Simulation summary

HSE06 hybrid DFT run on K2NaBF6 (space group Fm-3m) finished: calculated electronic band gap = 9.20 eV
r2SCAN meta-GGA run on ZrMo3Tc4 (space group Im-3m) finished: calculated electronic band gap = 0.00 eV
PBE0 run on rocksalt silver(I) chloride finished: calculated electronic band gap = 3.12 eV; vs lab value: band gap = 3.2 eV (indirect)
HSE06 hybrid DFT run on AcN (actinium nitride) (space group P6_3mc) finished: calculated electronic band gap = 0.85 eV
r2SCAN meta-GGA run on TiGeO4 (space group Cmcm) finished: calculated electronic band gap = 1.89 eV
HSE06 hybrid DFT run on BaMgSi (space group Pnma) finished: calculated electronic band gap = 0.35 eV
r2SCAN meta-GGA run on NaCa2Cu3Sb3 (space group P6_322) finished: calculated electronic band gap = 0.00 eV
HSE06 hybrid DFT run on ordered Hg0.5Cd0.5O (space group C2/m) finished: calculated electronic band gap = 1.97 eV
HSE06 hybrid DFT run on Na2Zn(N3)4 (space group C2/m) finished: calculated electronic band gap = 4.04 eV
HSE06 hybrid DFT run on ordered Sn0.5Ge0.5F2 (space group P2_1) finished: calculated electronic band gap = 4.68 eV
HSE06 hybrid DFT run on BaSrTaSbO6 (space group R3) finished: calculated electronic band gap = 3.79 eV
HSE06 hybrid DFT run on CaSn(BO3)2 (space group R-3) finished: calculated electronic band gap = 5.91 eV
DD-r2SCANH with spin-orbit coupling run on senarmontite (antimony(III) oxide) finished: calculated electronic band gap = 5.11 eV; vs lab value: optical gap = 4.0 eV (roughly, for indirect transitions, at an unstated temperature, by optical measurements)
G0W0 with spin-orbit coupling run on K4Nb3SbO12 (space group R3m) finished: calculated electronic band gap = 4.22 eV
DD-r2SCANH with spin-orbit coupling run on CsLiMoO4 (space group Cm) finished: calculated electronic band gap = 8.38 eV; vs lab value: CsLiMoO4 (F-43m): optical gap = 4.2 eV (single crystal, optical absorption edge)
HSE06 hybrid DFT run on SmNbO4 (samarium niobate) (space group P2/c) (remark: 4f levels left out) finished: calculated electronic band gap = 4.95 eV; vs lab value: SmNbO4 (monoclinic fergusonite, C2/c): band gap = 4.95 eV (powder, UV-vis diffuse reflectance)
HSE06 hybrid DFT run on Te3O5F2 (space group P2_1) finished: calculated electronic band gap = 4.39 eV
HSE06 hybrid DFT run on NaCuThTeS2 (space group Cmcm) finished: calculated electronic band gap = 1.98 eV
HSE06 hybrid DFT run on Ba2Cd(BO3)2 (space group C2/m) finished: calculated electronic band gap = 5.04 eV
HSE06 hybrid DFT run on Cu3Ga3Se4S2 (space group C222) finished: calculated electronic band gap = 1.54 eV
r2SCAN meta-GGA run on Na4Mg5Se5Cl4 (space group Pmn2_1), NSP calculation finished: calculated electronic band gap = 2.92 eV
HSE06 hybrid DFT run on CsTi2(PO3F)2(PO4)F2 (space group P2/c) finished: calculated electronic band gap = 4.66 eV
r2SCAN meta-GGA run on Cs2SrH2F2 (space group I4/mmm) finished: calculated electronic band gap = 3.86 eV
optB86b-vdW run on MgPdI6 (space group P312) finished: calculated electronic band gap = 0.49 eV
HSE06 hybrid DFT run on ZrO2 (space group Pbcn) finished: calculated electronic band gap = 5.96 eV; vs lab value: ZrO2 (phase not stated): band gap = 5.6 eV (nominal reported gap)
GW (G₀W₀@r2SCAN) run on AlWO4 (space group C2/m), start: r²SCAN finished: calculated electronic band gap = 2.71 eV
G0W0 with spin-orbit coupling run on Rb2BiH (space group Pnma) finished: calculated electronic band gap = 1.71 eV
HSE06 hybrid DFT run on TiGeTe6 (space group C2/m) finished: calculated electronic band gap = 0.00 eV
HSE06 hybrid DFT run on CsReO4 (space group I41/a) finished: calculated electronic band gap = 5.96 eV
r2SCAN meta-GGA run on PtGaAl (space group F-43m) finished: calculated electronic band gap = 0.00 eV
r2SCAN+rVV10 run on TaNS (space group R-3m) finished: calculated electronic band gap = 1.04 eV
DD-r2SCANH with spin-orbit coupling run on LiLaF4 (space group I4_1/a) finished: calculated electronic band gap = 13.00 eV